DFT results

Ba2PCl [R-3m], neutral chlorine-on-phosphorus antisite defect (Cl_{P}), supercell size: 28 atoms, reference: pure elements by LDA => ΔEf -1.9 eV
Sb2Se2Te, silicon on the antimony site (Si_{Sb}) (next to 6 Se) in a sheet, 12.5% Si-doped, at an in-plane biaxial strain of -1.6% by LDA (remark: doubtful) => total spin magnetic moment of the cell 0.332 μ_B, largest local magnetic moment (spin contribution) 0.048 μ_B
Mg4TeS3 [Pm-3m] by PBEsol => effective mass of electrons 0.29 m0
Bi3Se4 [R-3m], two-dimensional structure, 2 ML by PBE+D3 => computed band gap Eg 0.0 eV
HfTiS2Se2 [P-3m1], neutral selenium-on-sulfur antisite defect (Se_{S}), 24 atoms per supercell by PBE+D3(BJ) => mean outward relaxation of the nearest neighbours around the defect 0.041 Å, max. displacement of host atoms 0.043 Å
InGa3As4 [P3m1] by GFN1-xTB (tight binding) => volume 24 Å³/atom
Zn4SnSiO8 [F-43m] by HSE06 => computed widest band gap in the vicinity of the Fermi level 3.280 eV, computed HOMO-LUMO energy gap ΔEHL 3.280 eV
MoSn2 [P6_222], (0001) surface, 9.8 Å thick film by HSEsol => computed band gap Eg 0.0 eV
MoN [P6_3/mmc], (10-10) surface, 12.4 Å thick film by PBE => workfunction 4.8 eV; vs experiment: MoN (phase not stated): work function = 5.33 eV (capacitor top electrode material)
Ir2AlSi2 [P-3m1] by PBEsol => unit-cell parameter a 4.127 Å, unit-cell edge length c 4.965 Å
LaPt2Si2 [Cmme], gallium on the silicon site (Ga_{Si}) (5-fold site), 1 of 12 replaced by PBEsol => substitution energy 0.4 eV
Al4Se3S [P3m1], cadmium on the aluminum site (Cd_{Al}) (site 2 of 4), +3% biaxial strain in the (0001) plane, 1/16 doping by LDA (remark: doubtful: it includes the strain energy of another functional's geometry) => substitution energy 1.2 eV
ZrTiS3Se [P3m1], arsenic on the selenium site (As_{Se}), 1 of 4 replaced by SevenNet-l3i5 (machine-learned potential) (remark: doubtful: it includes the strain energy of another functional's geometry) => substitution energy 1.5 eV
GaAl4P5 [I-4] by PBEsol => enthalpy of formation -0.5 eV atom⁻¹
HfTa2Si6 [C222], (001) surface, 19.9 Å thick film by r2SCAN => avg. NN distance rNN 2.583 Å, distance between the top and bottom atomic planes of the slab 17.85 Å, min. internuclear distance 2.549 Å
RuPdSi4 [R-3m] by PET-OMat-S (machine-learned potential) => Hill shear modulus 17.35 GPa, Hill-averaged Young's modulus 50.08 GPa, elastic constant C11 168.0 GPa, elastic constant C12 136.3 GPa, elastic constant C13 132.6 GPa, elastic constant C33 179.1 GPa
Ti4Fe5CoGa2 [Amm2] by PBE (remark: doubtful) => average distance from Co to its 12 nearest neighbors 2.625 Å
SrIn2Al2 [Imm2] by PET-OMat-S (machine-learned potential) => volume 26 Å³/atom
L12 ScIr3 [Pm-3m], (111) surface, 6.7 Å thick film by PBEsol => workfunction 4.7 eV
B27 FeB by PBE => volume 8 Å³/atom; vs experiment: volume = 8.23 Å³/atom (300 K, diffraction)
CdAg [P-6m2], (11-20) surface, 7.5 Å thick film by PBEsol (remark: doubtful) => mean density of states in a window of roughly ±0.2 eV centred on EF 0.430 states/eV per atom
Cd2HgSTe2 [Imm2], (010) surface, 6.7 Å film by r2SCAN => surface energy σ 0.3 J m⁻²
MgNi4S8 [R-3m], tin on the nickel site (Sn_{Ni}) (site 2 of 2), 1 of 8 replaced by PBE => total spin magnetic moment of the cell 3.043 μ_B, largest local magnetic moment (spin contribution) 1.148 μ_B
LaOBiS2, two-dimensional structure by PBEsol+D3(BJ) => ionisation energy 5.3 eV